- CaBi2SnO6 [R-3, no. 148], under biaxial strain of +1.5% in the (0001) plane, other dimensions fixed: PBE+D3(BJ) mean electron mass 0.56 electron masses
- Li2Ti2VO7 [P2_1/m, no. 11]: r2SCAN meta-GGA largest spin moment on one atom 1.000 μB
- TiZr3O8 [Pmm2, no. 25], fixed HfZr3O8 cell: DFT (PBE) mean distance to the nearest neighbour 2.010 Å, mean distance from the Ti site to its 4 nearest neighbours 1.955 Å
- Mo2SbS2 [P2_1/m, no. 11], -2% uniaxial deformation along [001]: DFT (PBE) lattice constant a 6.620 Å, lattice constant b 3.214 Å, lattice constant c 9.333 Å, density 6.560 g/cm³, mean distance to the nearest neighbour 2.465 Å, shortest distance from Mo to its first shell of neighbours 2.362 Å [observed: Mo2SbS2 (P21/m): a = 6.509, b = 3.182, c = 9.355 Å (powder X-ray diffraction, on the paper's own axes)]
- buetschliite (K2CaC2O6): DFT-LDA hole mass (harmonic mean over directions) 2.015 m_e
- BP [P-6m2, no. 187]: SevenNet-l3i5 (machine-learned potential) (remark: doubtful: it relaxed to a cell whose proportions differ from the given one's by over 8%) volume 11 Å³ per atom [observed: BP (F-43m): volume = 11.77 Å³/atom (diffraction)]
- Gd2TiAlO6 [P4/mmm, no. 123]: DFT (PBEsol) volume 11 Å³ per atom
- Cd2SiO4 [I4/mmm, no. 139], fixed Ca2SiO4 cell: DFT (PBE) (remark: without LO-TO splitting) top optical phonon 688 cm⁻¹
- TiNbO4 [Pmn21], -2.4% biaxial strain in the (100) plane: SevenNet-l3i5 (machine-learned potential) energy relative to the unstrained cell 12.70 meV/atom, mean in-plane stress, positive in tension -7.328 GPa
- ZrTi3Si4 [Pmmm, no. 47], +1% uniaxial deformation along [100]: DFT (PBEsol) longest distance from Ti to its first shell of neighbours 2.901 Å, mean transverse strain -0.394 %
- LaScO3 [P3m1, no. 156], P = 8 GPa: rSCAN (remark: doubtful) hole mass (harmonic mean over directions) 2.064 m_e
- wurtzite CdSe, -2% uniaxial deformation along [0001]: rev-vdW-DF2 calculated band gap 0.4 eV [observed: unstrained CdSe (P63mc): band gap = 1.75 eV (298 K)]
- WMoSe2S2 [P3m1, no. 156]: DFT (PBEsol) calculated smallest direct gap 1.439 eV [observed: WMoSe2S2 (alloy, P63/mmc): optical gap = 1.74 eV (nanostructure, UV-Vis absorbance)]
- Mn2FePd3 [Cmmm, no. 65], [100], [001] shear strain component = +5.4%: LAK density of states within about 0.2 eV of the Fermi level 0.456 states/eV per atom, spin polarisation near the Fermi level -49.92 %, largest spin moment on one atom 3.943 μB
- SnGeSeTe [Pmn2_1, no. 31]: rev-vdW-DF2 longest distance from Sn to its first shell of neighbours 3.473 Å
- Sc2AlN3 [C2/c, no. 15], biaxial ε_∥ = +1%, (100) plane: DFT-LDA calculated band gap 0.4 eV
- TiSnS3Se [P3m1, no. 156]: optB88-vdW calculated band gap 0.2 eV
- Na3VO4 [I-42m, no. 121], biaxial ε_∥ = +0.8%, (001) plane: DFT (PBEsol) lattice constant a 5.039 Å, lattice constant c 9.405 Å, density 2.558 g/cm³, mean distance to the nearest neighbour 1.941 Å, shortest distance from V to its first shell of neighbours 1.722 Å, longest distance from V to its first shell of neighbours 1.722 Å [observed: unstrained Na3VO4 (cubic): density = 2.722 g/cm³]
- Pb3Nb2O8 [C2]: DFT (PBE) calculated band gap 3.0 eV [observed: Pb3Nb2O8 (phase not stated): band gap = 2.72 eV]
- BiSbTe3, sheet, in-plane ε_xx = ε_yy = +3%: DFT (PBE) ionization potential 5.3 eV
- Cd3In2GeO8 [Cm]: SevenNet-0+D3(BJ) (machine-learned potential) energy of formation -1.4 eV per atom
- CsCl-type RhAl: TPSS density of states within about 0.2 eV of the Fermi level 0.260 states/eV per atom, Drude plasma energy (mean over directions) 4.841 eV, resistivity times mean free path, ρλ (mean over directions) 17.39 10⁻¹⁶ Ω m²
- Na3VAs2Cl2 [Fmm2, no. 42], fixed Na3VP2Cl2 cell: DFT (PBE) (remark: doubtful) mean electron mass 3.64 electron masses
- NbTi3O8 [Pmm2, no. 25], biaxial ε_∥ = +3%, (100) plane: r2SCAN meta-GGA longest distance from O to its first shell of neighbours 2.105 Å, strain normal to the (100) plane -2.169 %
- Fe5Pt2Ni3 [P2/m], at 12 GPa: DFT (PBEsol) net moment 1.5 μB per atom
- BaSnS2 [P2_1/c, no. 14], biaxial ε_∥ = +2%, (010) plane: DFT-LDA hole mass (harmonic mean over directions) 0.479 m_e, energy relative to the unstrained cell 5.826 meV/atom, mean in-plane stress, positive in tension 1.729 GPa
- ScI3 [P-31m]: HSE06 hybrid DFT calculated smallest direct gap 2.973 eV
- TaNiIn2 [I4/mmm]: DFT (PBEsol) energy of formation 0.3 eV per atom
- Fe6Ga2C [P4/mmm, no. 123]: DFT (PBEsol) volume 11 Å³ per atom
- In3Al3PAs5 [P3m1, no. 156], biaxial ε_∥ = +3%, (0001) plane: DFT-LDA (remark: doubtful) energy relative to the unstrained cell 18.52 meV/atom
- HfZr3O8 [Cmmm, no. 65]: DFT (PBE) volume 13 Å³ per atom
- α-Zr [P63/mmc]: DFT (PBEsol) density of states within about 0.2 eV of the Fermi level 1.014 states/eV per atom